With BEEF-vdW, we obtain for ordered Sr$_{0.5}$Ca$_{0.5}$Sn$_2$ (space group P2/m) (on the lattice of BaSrSn4) a calculated electronic band gap of 0.00 eV. Calculations on NaCa$_3$Ta$_4$N$_8$ (space group R$\bar{3}$m) (+1.5% uniaxial strain along [11-20], other dimensions held) with DFT-r2SCAN yield a calculated electronic band gap of 0.00 eV. With PET-OMat-S (machine-learned potential), we obtain for Cd$_4$MgIn$_3$ (space group R$\bar{3}$m) a C11 of 43.97 GPa, a C12 of 37.69 GPa, a C13 of 30.61 GPa, a C33 of 46.82 GPa and a C44 of -13.99 GPa. With MACE-MPA-0 (machine-learned potential), we obtain for Cs$_2$AuBi (space group Cmcm) (-3% biaxial strain in the (100) plane) an energy relative to the unstrained structure of 6.937 meV atom⁻¹ and an average of the two in-plane principal stresses (tension taken as positive) of -0.830 GPa. With DFT-r2SCAN, we obtain for Li$_5$MnPt$_6$ (space group Immm) (remark: not the ground state) a net magnetic moment μ of 0.38 μ_B/atom. Calculations on KAg$_2$AsO$_4$ (space group I222) with DFT-PBEsol yield an isotropic shear modulus μ (Hill approximation) of 21.01 GPa, a VRH Young's modulus of 56.32 GPa, a VRH Poisson's ratio of 0.340, an aggregate compressional wave velocity V$_P$ of 4.018 km/s, a polycrystalline transverse sound velocity of 1.977 km/s and a Debye temperature from elastic constants of 266.8 K. Calculations on trigonal NaLiZnSe2 (space group P3m1, no. 156) with DFT-r2SCAN yield a volume per atom of 20.8 Å^3/atom. Calculations on La$_2$WO$_6$ (space group Pmn2$_1$) (-0.75% biaxial strain in the (001) plane) with rev-vdW-DF2 yield a m$_h$* (harmonic average over directions) of 2.557 m_e. With DFT-PBEsol, we obtain for ScMnFe$_2$C (space group P4/mmm) a formation energy per atom of -0.22 eV/atom. Calculations on HfTa2Fe3 (space group P4/mmm) with DFT-HSE06 (remark: doubtful) yield a volume per atom of 15.8 Å^3/atom. With DFT-HSE06, we obtain for TiNi$_4$Al$_5$ (space group P4/mmm) (-1% biaxial strain in the (001) plane) a calculated electronic band gap of 0.00 eV. With DFT-r2SCAN, we obtain for Sn$_4$ZnSe$_2$Te$_3$ (space group R3m) (remark: doubtful: the gap is so narrow that the bands may be inverted) an electron effective mass of 0.21 m_e. With HSE06+D3, we obtain for C7H4Br2O (space group P21) a mean first-shell distance at the Br site of 1.877 Å. Calculations on Rb$_4$CuAu$_3$O$_8$ (space group Cm) (at 1.5 GPa) with DFT-r2SCAN (remark: doubtful) yield a m$_h$* (harmonic average over directions) of 2.354 m_e. With DFT-PBEsol, we obtain for Sn3CdS4 (space group Pm-3m) (-0.8% biaxial strain in the (001) plane) an electronic DOS in a window of about ±0.2 eV centered on the Fermi energy of 0.161 states/eV per atom, an energy relative to the unstrained structure of 1.951 meV atom⁻¹ and an average of the two in-plane principal stresses (tension taken as positive) of -1.311 GPa. With DFT-PBEsol, we obtain for KTlHg$_2$Sb$_2$ (space group P$\bar{3}$m1) a formation energy per atom of -0.16 eV/atom. Calculations on rhombohedral Y2CoMoO6 (space group R-3, no. 148) with DFT-PBEsol (remark: not the ground state; doubtful) yield a largest local magnetic moment (spin contribution) of 1.848 μB. Calculations on Ruddlesden-Popper Sr$_2$HfO$_4$ (space group I4/mmm) with SevenNet-0 (machine-learned potential) yield a volume per atom of 15.5 Å^3/atom. With DFT-HSE06, we obtain for SrCuGa (space group P63/mmc) a wavenumber of the lowest-lying optical phonon at the Brillouin zone centre (negative if imaginary) of 67.16 1/cm. With DFT-r2SCAN, we obtain for Sc$_5$IrIn$_4$ (space group P4/mmm) (+1% biaxial strain in the (001) plane) a reflectance (589 nm) of 51.49 %, a n(589 nm) of 3.205, a n(193 nm) of 0.826 and a k at 193 nm of 2.354. Calculations on Li3NbO4 (space group P2/c) with DFT-PBEsol yield a B$_0$ of 99 GPa. With TM, we obtain for TlUF$_6$ (space group R$\bar{3}$) a largest local magnetic moment (spin contribution) of 1.083 μB. With DFT-r2SCAN, we obtain for YRh$_4$Si$_6$ (space group I$\bar{4}$2m) an electronic DOS in a window of about ±0.4 eV centered on the Fermi energy of 0.287 states/eV per atom. Calculations on Cs$_2$NbI$_6$ (space group Fm$\bar{3}$m) with DFT-PBEsol (remark: doubtful: a missing or small moment may come from starting with too little spin, or none) yield an electronic DOS in a window of about ±0.2 eV centered on the Fermi energy of 0.972 states/eV per atom. With DFT-r2SCAN, we obtain for MnNb2O6 (space group P42/mnm) a volume per atom of 11.7 Å^3/atom. As measured, MnNb2O6 (Pbcn) has a volume of 11.73 Å³/atom (diffraction). Calculations on B20 RuGe (space group P213) with PBEsol+DMFT yield a maximum long-time d-shell magnetic moment in the paramagnetic phase of 0.067 μB and a largest instantaneous d-shell moment m$_{inst}$ of 1.468 μB. Calculations on Pb4SnSeTe4 (space group I4/mmm) with GFN1-xTB (tight binding) yield a B$_0$ of 96 GPa. With DFT-HSE06, we obtain for CrV$_2$MoO$_6$ (space group R3) (-1.6% biaxial strain in the (0001) plane) (remark: doubtful) a largest local magnetic moment (spin contribution) of 2.635 μB. With DFT (LDA), we obtain for Hf$_3$Fe$_2$Ni (space group I4/mmm) (I4/mmm order with 67% unlike pairs) a calculated electronic band gap of 0.00 eV. With DFT-PBEsol, we obtain for Hf$_4$FeIr$_3$ (space group I4/mmm) a unit-cell parameter a of 4.519 Å, a unit cell dimension c of 13.11 Å, a crystal density of 16.70 g/cc and a mean NN distance of 2.748 Å. With OFR2, we obtain for Sc$_2$SnSb (space group Cmcm) a volume per atom of 24.1 Å^3/atom. With SevenNet-l3i5 (machine-learned potential), we obtain for Pb$_4$Cd$_2$Te$_5$Se (space group C2/m) (-1% biaxial strain in the (001) plane) a volume per atom of 32.0 Å^3/atom.